First-principles data

| formula | space group | case | theory | result | experiment |
|---|---|---|---|---|---|
| IrTe₂Cl | P2₁/c | - | r2SCAN+rVV10 | calculated band gap 1.13 eV | - |
| iron(IV) fluoride (FeF₄) | Im3̄ | - | PBE | net magnetic moment μ 0.80 Bohr magnetons per atom | - |
| double perovskite TaAlCa₂O₆ | - | - | PBE | mean atomic volume 11.3 A^3/atom | - |
| FeCa₂LiN₂ | P4₂/mnm | - | r2SCAN | net magnetic moment μ 0.00 Bohr magnetons per atom | - |
| ZrNi₂S₄ | Cmmm | - | r2SCAN | formation energy per atom -0.93 eV/atom | - |
| Hf₂LaRbO₆ | Pmc2₁ | - | r2SCAN | net magnetic moment μ 0.00 Bohr magnetons per atom | - |
| ZrLa₃Sb₅ | P6₃/mcm | - | r2SCAN | calculated band gap 0.00 eV | - |
| Au₂CsAs | Pnma | - | HSE06 | calculated band gap 1.59 eV | - |
| cubic double perovskite IrSmBa₂O₆ | - | - | PBE | mean atomic volume 15.4 A^3/atom | - |
| GdTl₄Te₃ | I4/mcm | - | r2SCAN+rVV10 | mean atomic volume 31.2 A^3/atom | - |
| SrNbB4 | P6/mmm | no spin | r2SCAN | ρ_calc 5.54 g/cm³; cohesive energy (E_coh) 5.93 eV/atom; density of states at the Fermi level 0.30 per eV per atom | - |
| Be₂Pd₃Np | P6/mmm | - | PBE | mean atomic volume 15.1 A^3/atom | - |
| MnLi₂GeO₄ | Pmn2₁ | - | r2SCAN | maximum magnetic moment on an individual atom 4.01 μB; saturation magnetization 0.00 T; min(E_non-FM) − E_FM -7 meV per magnetic atom | - |
| magnesium metaniobate (MgNb₂O₆) | P3 | - | r2SCAN+U | formation energy per atom -3.00 eV/atom | MgNb2O6 (Pbcn): formation enthalpy = -2576 kJ/mol, or -2.966 eV/atom (powder, DSC heat of reaction of MgO with Nb2O5) |
| Pt₄Y₃Si₄ | P4̄m2 | - | r2SCAN | mean atomic volume 18.7 A^3/atom | - |
| ordered K₀.₅Na₀.₅PdS₂ | C2/m | - | r2SCAN+rVV10 | formation energy per atom -0.76 eV/atom | - |
| B2 HgHo | - | - | r2SCAN | ρ_calc 12.26 g/cm³; density of states at the Fermi level 0.65 per eV per atom | - |
| CaNiRu2B2 | Cmmm | - | r2SCAN | mean atomic volume 12.4 A^3/atom | - |
| sodium sulfocyanate (NaSCN) | Pnma | - | r2SCAN | ρ_calc 1.79 g/cm³; energy relative to competing phases 60 meV atom⁻¹; cohesive energy (E_coh) 4.56 eV/atom | density = 1.73 g/cm³ |
| Re₂La₃N₇ | Cmmm | - | r2SCAN | formation energy per atom -0.89 eV/atom | - |
| UTh₈P | I4/mmm | - | r2SCAN | maximum magnetic moment on an individual atom 2.20 μB; saturation magnetization 0.12 T; Fermi-level spin polarization magnitude 5 %; min(E_non-FM) − E_FM 8 meV per magnetic atom | - |
| Ni3Zn | I4/mmm | - | r2SCAN | maximum magnetic moment on an individual atom 0.54 μB; saturation magnetization 0.34 T; Fermi-level spin polarization magnitude 43 %; min(E_non-FM) − E_FM 11 meV per magnetic atom | - |
| CaTa2O4 | Pmc21 | - | r2SCAN | mean atomic volume 12.5 A^3/atom | - |
| PbInHg₂Cs₂ | C2/m | - | r2SCAN | ρ_calc 7.64 g/cm³; cohesive energy (E_coh) 1.44 eV/atom; density of states at the Fermi level 0.62 per eV per atom | - |